Simulation summary

HSE06 hybrid DFT run on MnCrB2 in Amm2 finished: volume = 9 Å^3/atom
DFT (PBEsol) run on tetragonal Rb2AsOF5 in I4mm, No. 107, -1% biaxial strain in the (110) plane finished: volume = 17 Å^3/atom
MACE-MPA-0 (machine-learned potential) run on tetragonal Mn3GaN in P4/mmm, No. 123 (remark: not the ground state) finished: volume = 11 Å^3/atom [experiment: Mn3GaN (Pm-3m): volume 11.85 Å³/atom (diffraction)]
r2SCAN meta-GGA run on Zr2AgAl in P4/mmm finished: volume = 19 Å^3/atom
r2SCAN meta-GGA run on rhombohedral CdHgSeTe in R3m, No. 160, +2% biaxial strain in the (0001) plane finished: volume = 33 Å^3/atom
DFT (PBEsol) run on monoclinic Li2PtO3 in C2/m, No. 12, +2.25% uniaxial strain along [100] finished: volume = 9 Å^3/atom
PET-OMat-S (machine-learned potential) run on rhombohedral AuCrS2 in R-3m, No. 166, -1% biaxial strain in the (10-10) plane finished: volume = 19 Å^3/atom [experiment: unstrained AuCrS2 (R3m): volume 18.78 Å³/atom (diffraction)]
r2SCAN meta-GGA run on tetragonal ordered Ta0.75Nb0.25Cr2 in P-4m2, No. 115 finished: volume = 14 Å^3/atom
PET-OMat-S (machine-learned potential) run on spinel CdIn2O4 in Fd-3m, +1% uniaxial strain along [001] finished: volume = 15 Å^3/atom [experiment: unstrained CdIn2O4 (Fd-3m): volume 13.75 Å³/atom (diffraction)]
DFT (PBEsol) run on triclinic CaGe2O5 in P-1, No. 2 finished: volume = 11 Å^3/atom [experiment: volume 11.35 Å³/atom (diffraction)]
r2SCAN meta-GGA run on monoclinic MgPb3SeSTe2 in Pm, No. 6 finished: volume = 33 Å^3/atom
HSE06 hybrid DFT run on tetragonal Ba3Lu2O7 in I4/mmm, No. 139, at 12 GPa finished: volume = 15 Å^3/atom
revPBE0+SOC run on trigonal Cs2ZrF6 in P-3m1, No. 164 finished: volume = 22 Å^3/atom [experiment: volume 19.81 Å³/atom (diffraction)]
r²SCAN+D3(BJ) run on β-BaZrF6 finished: volume = 15 Å^3/atom [experiment: volume 15.02 Å³/atom (293 K, diffraction)]
PET-MAD-S 1.6 (machine-learned potential) run on monoclinic Cd4SSe2Te in P2/m, No. 10 finished: volume = 24 Å^3/atom
GAM run on orthorhombic BaRaSe2 in Pmmm, No. 47, 3 + 3 superlattice finished: volume = 40 Å^3/atom